DFT results

Q: What does SevenNet-0 (machine-learned potential) give for HfTaC [R3m]?
A: The formation energy is -0.68 eV per atom.

Task: estimate the PET-OMAD-S (machine-learned potential) result for B2 MgAg [Pm-3m, cubic] (uniaxial strain ∥ [110]: +1.5%).
Answer: volume 17.7 Å³ per atom
In the lab, unstrained MgAg (Pm-3m) shows a volume of 18.16 Å³/atom (diffraction).

Q: What does r²SCAN give for ordered Ta2.5Nb0.5VC4 [P2/m, monoclinic]?
A: The shortest distance from Nb to its first shell of neighbours is 2.208 Å and the longest distance from Nb to its first shell of neighbours is 2.215 Å.

Task: estimate the PBEsol result for hcp palladium.
Answer: lowest optical phonon at the zone centre (negative if imaginary) 72.52 cm⁻¹

Task: estimate the PBEsol result for Cr2Te3 [R-3] (+2.4% uniaxial strain along [0001]).
Answer: magnetic moment 0.02 μB per atom
In experiments on unstrained Cr2Te3 (P-31c), the net moment is 0.8 μB/atom (from magnetisation measurements).

Q: What does LDA give for ordered InGa0.5Al0.5Se3 [Cm, monoclinic]?
A: The formation energy is -0.56 eV per atom.

Task: estimate the PBEsol result for ordered Cd0.5Zn0.5PtF6 [P-1, triclinic].
Answer: calculated band gap 2.14 eV

Task: estimate the r²SCAN result for CaAgGe [P-62m, hexagonal].
Answer: volume 21.4 Å³ per atom

Q: What does LDA give for Ge2ScGaTe5 [R3m]?
A: The volume is 26.8 Å³ per atom.

Task: estimate the PBE result for δ-tungsten mononitride [P-6m2, hexagonal] (uniaxial strain ∥ [1-100]: -1.6%) (remark: without LO-TO splitting).
Answer: highest zone-center phonon 460 cm⁻¹

Task: estimate the PBE result for La2FeAlO6 [P4/mmm, tetragonal] (P = 3 GPa).
Answer: lattice constant a 3.803 Å, lattice constant c 7.671 Å, density 6.835 g/cm³, mean distance to the nearest neighbour 2.053 Å, shortest distance from La to its first shell of neighbours 2.689 Å and longest distance from La to its first shell of neighbours 2.702 Å

Task: estimate the PBEsol result for V5HfCN5 [P3m1, trigonal].
Answer: density of states within about 0.4 eV of the Fermi level 0.705 states/eV per atom